Calculated properties

Ru2BeGe (Fm-3m, cubic) was studied in r2SCAN, where its modulus of rigidity equals 114 GPa and its Young's modulus (Y) equals 296 GPa.
Within r2SCAN+rVV10, the (110) face of BaHgGeTe4 (Ama2, orthorhombic) is found to have a surface energy of 0.37 J/m².
Within r2SCAN, CaGa (Cmcm, orthorhombic) is found to have a V/N of 25.7 Å³/atom.
Within r2SCAN, Co3Al2B2 (Cmmm, orthorhombic) is found to have a compression modulus of 205 GPa.
Within r2SCAN, the (102) surface of Mg2AgIn (P4/mmm) is found to have a surface energy of 0.64 J/m².
Co4Pt5 (I4/mmm, tetragonal) was studied in r2SCAN, where its heat of formation equals -0.10 eV atom⁻¹.
HfGeTe4 (Cmc2_1, orthorhombic) was studied in HSE06+D3, where its computed direct gap E_g^dir equals 0.66 eV, its computed fundamental gap including spin–orbit effects equals 0.46 eV, its mass per unit volume equals 7.75 g cm⁻³ and its energy relative to competing phases equals -20 meV/atom. In experiments on HfGeTe4 (Cmc21), the optical gap is 0.6 eV (assuming an indirect gap, at room temperature, from a Tauc plot of absorption) and the density is 7.35 g/cm³ (orthorhombic, 113 K, X-ray density).
Within r2SCAN+rVV10, InP is found to have a V/N of 25.5 Å³/atom. Experimentally, it has a volume of 25.27 Å³/atom (diffraction).
The (101) surface of Cu2InAlSe4 (I-4) was studied in HSE06, as a correction to r2SCAN+rVV10, where its HSE06 ionisation potential (IP) for the lowest-energy facet equals 5.79 eV and its HSE06 electron affinity equals 4.29 eV.
Rb4MgCl6 (R-3c, rhombohedral) (gap: HSE06, wavelength: 589, thickness: 500) was studied in r2SCAN+rVV10 with independent particles and HSE06's gap, at long wavelengths, where its static refractive index in the independent-particle approximation equals 1.60 and its static birefringence Δn (IPA) equals 0.008.
Sn15RuTe16 (R3m) was studied in r2SCAN+rVV10, where its V/N equals 30.9 Å³/atom.
NaCaAl(PO4)(OH)F2 (P21/m) was studied in an estimate of Ce³⁺'s light (r2SCAN+U ΔSCF and a learned potential's force constants), where its predicted Stokes shift ΔS of the Ce³⁺ activator equals 0.19 eV and its est. emission FWHM per band (Ce³⁺ doublet, 300 K) equals 176 meV.
Within DD-RSH-CAM, MgGa2GeN4 (I-42m) is found to have a computed electronic band gap from the dielectric-dependent range-separated hybrid DD-RSH-CAM of 3.91 eV.
chalcopyrite CdGeAs2 (I-42d) was studied in r2SCAN+rVV10, where its proportion of the equilibrium crystal habit covered by {001} faces equals 0.0 %.
A neutral Pd-site vacancy (V_Pd) in ZrPdGe (Pnma, orthorhombic) was studied in r2SCAN, where its change in total supercell magnetisation on introducing a vacancy equals 0.00 Bohr magnetons.
Within r2SCAN+U, GaCr8Ti7F48 (I4/mmm, tetragonal) is found to have a V/N of 15.2 Å³/atom.
Co replacing Si (Co_Si) in Ca3Si2P4 (P2_1/c, monoclinic) was studied in r2SCAN, against HSE06's band edges, where its energy of the defect's acceptor level (E_VBM = 0) equals 0.41 eV and its deepest defect transition level, from the nearer of the VBM and CBM equals 0.41 eV.
Within r2SCAN+rVV10, TlTaSe3 (Pnma, orthorhombic) is found to have a computed direct gap E_g^dir of 0.38 eV.
The (10-10) face of Ca2Au6Sb (P-3m1, trigonal) was studied in r2SCAN, where its surface energy equals 0.68 J/m².
Within r2SCAN, Sr2CdIrO6 (P21/c) is found to have a largest atomic magnetic moment of 1.17 Bohr magnetons, a μ_0M_s of 0.00 T and an energy of the lowest non-ferromagnetic order relative to the ferromagnetic state of -17 meV per magnetic atom.
ScTi4N5 (Immm, orthorhombic) was studied in r2SCAN, where its elongation of the equilibrium crystal habit equals 1, its flatness of the Wulff construction equals 1.01, its average surface energy of the equilibrium crystal shape equals 1.456 J/m², its E_f of a 5 nm nanoparticle equals -1.846 eV atom⁻¹ and its sphericity of the Wulff shape equals 0.81.
Within the study of adsorption in HSE06 (starting from r2SCAN's structures), the (100) face of ordered Cd0.2Zn0.8Se0.8S0.2 (Imm2, orthorhombic) is found to have a HSE06 adsorption energy of CO of -0.21 eV.
MgGa2SnN4 (I-42m, tetragonal) was studied in a search for surface states (r2SCAN+rVV10) (remark: may differ on a face or cut of like energy), where its computed energy depth to which empty surface states extend into the bandgap equals 0.16 eV, its computed intrusion of filled surface bands into the bulk gap equals 0.27 eV and its computed energy range of the band gap covered by surface states equals 0.43 eV.
The (001) face of Td-NbIrTe4 (Pmn2_1, orthorhombic) was studied in r2SCAN+rVV10, where its surface energy equals 0.20 J/m².
Ga24RuB7N32 (P1) was studied in r2SCAN, where its mass per unit volume equals 5.81 g cm⁻³, its energy relative to competing phases equals 254 meV/atom and its cohesive energy per atom equals 4.77 eV atom⁻¹.
CuTi16Sn3O40 (P1, triclinic) was studied in r2SCAN, where its heat of formation equals -2.92 eV atom⁻¹.
The (001) face of ZrTaSe4 (P2/m, monoclinic) was studied in r2SCAN, where its E_ads(H) from r2SCAN equals 0.75 eV, its ΔE_OH* (r2SCAN) equals 1.457 eV and its difference in adsorption energy (H minus OH) at the r2SCAN level equals -0.70 eV.
Within r2SCAN, the (20-1) face of Ag13Ga5 (Pm, monoclinic) is found to have a surface energy of 0.94 J/m².
Within r2SCAN, the (130) face of LaSnBi (Cmcm, orthorhombic) is found to have a ΔE_ads of undissociated N2 at the r²SCAN level of -0.74 eV.
SrZrSiO5 (C2/c, monoclinic) was studied in r2SCAN+rVV10, where its compression modulus equals 121 GPa.
B at an interstitial site (B_i) in MoN2 (P-6m2, hexagonal) was studied in r2SCAN, where its partial atomic volume of a single added B atom equals 11.7 Å3 and its ΔM_tot of the cell on adding one B atom equals 1 Bohr magnetons.
As at an interstitial site (As_i) in β-SiB3 was studied in the study of a defect (r2SCAN, against HSE06's band edges), where its E_form (mid-gap Fermi level, growth conditions favoring the defect) equals 4.67 eV and its midgap interstitial formation energy E_form relative to the elemental phase equals 3.55 eV.